Calculated properties

At the HSE06@PBE level, a (110)-oriented chalcopyrite zinc tin diphosphide surface (film 7.9 angstroms in thickness) shows an ionization energy of 5.60 eV. When ZnSnP2 (I-42d) is measured, the ionisation energy is 5.2 eV.

According to rev-vdW-DF2, a 2D sheet of monoclinic SnGeBi$_{4}$Te$_{8}$ [C2/m, #12] (1L) has a mean electron mass of 0.10 m_e.

At the MS2 level, P incorporated on the S sublattice (PS) (site 3 of 8) in trigonal ordered Cd$_{0.125}$Zn$_{0.875}$S [P3m1, #156] (dopant: P, 12.5%) shows a calculated gap between filled and empty levels of 0.000 eV.

At the DFT (PBE) level, orthorhombic In$_{3}$Ag$_{2}$Au$_{3}$Pd$_{4}$ [Imm2, #44] shows a density of states within about 0.4 eV of the Fermi level of 0.349 states/eV per atom.

According to PET-OMat-S (machine-learned potential), monoclinic Al$_{4}$Cu$_{5}$Ir [C2/m, #12] has a volume of 14.0 Å³/atom.

At the r2SCAN meta-GGA level, orthorhombic NiTiGe [Pnma, #62] shows a lattice constant a of 6.230 Å, a lattice constant b of 3.727 Å, a lattice constant c of 7.096 Å, a density of 7.224 g/cm³, a mean distance to the nearest neighbour of 2.437 Å and a shortest distance between two atoms of 2.353 Å. Experiment gives NiTiGe (Pnma) a = 6.244, b = 3.747, c = 7.147 Å (powder, experimental cell quoted from ICSD 53862, on the paper's own axes) and a density of 7.11 g/cm³ (NiTiSi type, 293 K, X-ray density, X-ray diffraction).

At the r2SCAN+rVV10 level, a sheet of 3R-MoS2 [R3m] (2 layers) (remark: doubtful) shows an electron affinity of 4.32 eV. Experimentally, MoS2 (P63/mmc) has an electron affinity of 4 eV.

At the AM05 level, a (101)-oriented tetragonal Co$_{2}$SrAs$_{2}$ surface [I4/mmm, #139] (film 11.3 angstroms in thickness) shows a density of states within about 0.2 eV of the Fermi level of 0.799 states/eV per atom and a largest spin moment on one atom of 0.002 μB.

At the HSE06 hybrid DFT level, cubic ordered Sc$_{0.75}$In$_{0.25}$N [Pm-3m, #221] shows a calculated band gap of 1.49 eV.

According to PBE+D3, orthorhombic CdLi$_{2}$SiO$_{4}$ [C222$_{1}$, #20] (remark: doubtful) has a hole mass (harmonic mean over directions) of 2.584 m_e.

At the DFT (PBEsol) level, In substituting for Mg in α-MgH2 [P42/mnm] (1 in 16) (remark: doubtful) shows a net spin moment of the cell of 0.099 μB and a largest spin moment on one atom of 0.024 μB.

At the r2SCAN meta-GGA level, trigonal Co$_{3}$Mn$_{3}$SO$_{5}$ [P31m, #157] (remark: not the ground state; doubtful: it includes the strain energy of another functional's geometry) shows an energy of formation of -1.05 eV/atom.

At the DFT-LDA level, triclinic Cs$_{2}$Ge$_{2}$I$_{2}$ClBr$_{3}$ [P1, #1] shows a density of 4.687 g/cm³, a mean distance to the nearest neighbour of 2.847 Å, a lattice constant a of 5.310 Å, a lattice constant b of 5.612 Å, a lattice constant c of 11.18 Å and a mean distance from Cl to its nearest neighbour of 2.352 Å.

At the PET-OMAD-S (machine-learned potential) level, rhombohedral SnMg$_{4}$Si$_{3}$N$_{8}$ [R3m, #160] shows an elastic Debye temperature of 635.2 K.

According to PBE+D3(BJ), a neutral S vacancy defect (VS) in hexagonal niobium(IV) sulfide [P6$_{3}$/mmc, #194] (24 atoms per supercell) (remark: doubtful) has a density of states within about 0.4 eV of the Fermi level of 0.557 states/eV per atom.

At the HSE06 hybrid DFT level, La incorporated on the Mn sublattice (LaMn) in rhombohedral ZnMnO$_{3}$ [R32, #155] (1/8 substitution) shows a net spin moment of the cell of 4 μB and a largest spin moment on one atom of 2.549 μB.

At the PBE+D3(BJ) level, W2S3Se [Cm] shows a mean spacing of the layers of 6.130 Å.

At the EAM (force field) level, a (110)-oriented bcc elemental iron surface (film 9.9 angstroms in thickness) shows a surface energy of 1.65 J/m2. As measured, Fe (Im-3m) has a mean surface energy of 2.1 J/m² (generally measured just below the melting point).

According to DFT (PBE), a neutral F self-interstitial (F$_{i}$) in tetragonal sodium tetrafluoroaurate(III) [I4/mcm, #140] (24 atoms per supercell) has a net spin moment of the cell of 0.990 μB and a largest spin moment on one atom of 0.308 μB.

At the SCAN level, trigonal ordered Sn$_{0.5}$Si$_{0.125}$Ge$_{0.375}$ [P3m1, #156] shows a density of states within about 0.4 eV of the Fermi level of 0.120 states/eV per atom.

At the DFT (PBE) level, a (11-20)-oriented trigonal Sn$_{2}$GePb surface [P3m1, #156] (film 4.6 angstroms in thickness) shows an electron affinity of 4.12 eV.

At the r2SCAN meta-GGA level, Ag incorporated on the Si sublattice (AgSi) (site 1 of 2) in orthorhombic ordered Ge$_{0.25}$Si$_{0.75}$O$_{2}$ [Immm, #71] (1/9 substitution) shows a calculated gap between filled and empty levels of 0.000 eV.

At the DFT (PBEsol) level, a (11-20)-oriented hexagonal MoW$_{2}$N$_{3}$ surface [P-6m2, #187] (film 8.5 angstroms in thickness) shows a density of states within about 0.2 eV of the Fermi level of 0.530 states/eV per atom.

At the PET-MAD-S 1.6+D3(BJ) (machine-learned potential) level, wurtzite ZnS [P63mc] shows an energy of formation of -1.06 eV/atom. Experiment gives ZnS (phase not stated) a formation enthalpy of -206 kJ/mol, or -1.07 eV/atom (298 K).

According to LAK, the (10-10) surface of wurtzite InAs [P63mc] (14.9 Å film) has an ionization energy of 5.13 eV. As measured, InAs (F-43m) has an ionisation energy of 5.3 eV (photoemission threshold).

At the DFT (PBEsol) level, the (11-20) surface of WC-type NbN [P-6m2] (8.8 Å film) shows a surface energy of 3.22 J/m2.

According to DFT (PBEsol), a (11-20)-oriented trigonal ordered ZnSe$_{0.5}$Te$_{0.5}$ surface [P3m1, #156] (film 4.1 angstroms in thickness) has a surface energy of 0.26 J/m2.

At the PET-OMat-S (machine-learned potential) level, a neutral Hf-on-Ta antisite (HfTa) in cubic Ta$_{3}$HfC$_{4}$ [Pm-3m, #221] (32-atom cell, chemical potentials of the pure elements) shows a defect formation energy of -0.89 eV.

At the r2SCAN meta-GGA level, the (001) surface of Pd2TeS3 [P21] (12.4 Å film) (remark: doubtful: the cells may differ in a second way, such as a distortion that only some of them made, so their differences needn't come from the stated change) shows a density of states within about 0.2 eV of the Fermi level of 0.257 states/eV per atom.

At the DFT (PBE) level, ZrAl3 [C2/m] shows a density of states within about 0.4 eV of the Fermi level of 0.268 states/eV per atom.

According to DFT-LDA, a 2D sheet of monoclinic PtSnS$_{2}$Se$_{2}$ [C2/m, #12] (3-layer stack) has an electron affinity of 5.20 eV.

According to SevenNet-l3i5 (machine-learned potential), TiBiScRuO6 [R3] has a shear modulus (Hill average) of 30.90 GPa, a Young's modulus (Hill average) of 86.41 GPa, an elastic constant C11 of 209.1 GPa, an elastic constant C12 of 131.4 GPa, an elastic constant C13 of 116.0 GPa and an elastic constant C33 of 155.2 GPa.